Computed values

r2SCAN meta-GGA gives ferroelectric LiTaO3 a V/N of 10.5 A^3/atom. In the lab, it shows a volume of 10.57 Å³/atom (293 K, diffraction).
HSE06 hybrid DFT gives NiO (P63/mmc, No. 194) a ΔEf of -1.40 eV per atom. Experiment gives NiO (Fm-3m) a formation enthalpy of -244 kJ/mol (298 K).
HSE06 hybrid DFT gives CuFeRh4O8 (F-43m, No. 216) a V/N of 11.0 A^3/atom.
r2SCAN meta-GGA predicts that Cs7(CN)I6 (R3, No. 146) has a V/N of 44.5 A^3/atom.
GGA-PBEsol gives Mg3MoN4 (P-1) a magnetic moment per atom of 0.00 μ_B/atom.
r2SCAN+rVV10 predicts that HgGeSb2 (I-42d, No. 122) has a calculated energy band gap of 0.00 eV.
r2SCAN meta-GGA predicts that Cs3Mn3InAsF9 (I-42m, No. 121) has a density of 5.12 g cm⁻³, an E_compound − E_competing phases of 42 meV/atom and an energy of cohesion of 4.10 eV per atom.
G0W0 with the Bethe-Salpeter equation (from r2SCAN) gives Mg2BeSi3N6 (Cc) a calculated G0W0+BSE optical gap of 6.38 eV, a lowest direct exciton energy (G0W0+BSE) of 6.38 eV and a calculated exciton binding energy Eb accounted for in the optical band gap of 0.32 eV.
r2SCAN meta-GGA predicts that the (100) facet of ScPtZn2 (Pmmn, No. 59) has a γ_surf of 1.38 J/m^2.
r2SCAN meta-GGA predicts that LaAgRuO4 (Pmc21, No. 26) has a V/N of 13.7 A^3/atom.
r2SCAN+U gives Fe2TcO5 (C2/c, No. 15) a magnetic moment per atom of 0.00 μ_B/atom.
r2SCAN meta-GGA predicts that LaScHfO5 (I4/mmm, No. 139) has a magnetic moment per atom of 0.00 μ_B/atom.
r2SCAN meta-GGA predicts that HfCuAg2 (P4, No. 75) has a V/N of 17.3 A^3/atom.
r2SCAN+rVV10 gives HgAuTe2 (P21/c) an incompressibility of 35 GPa.
r2SCAN+rVV10 gives In2WO5(O2) (Pna21, No. 33) (spin polarisation off) a ΔEf of -1.72 eV per atom.
r2SCAN meta-GGA gives Li2Hf2RhPtAlSn (R3m, No. 160) a magnetic moment per atom of 0.00 μ_B/atom.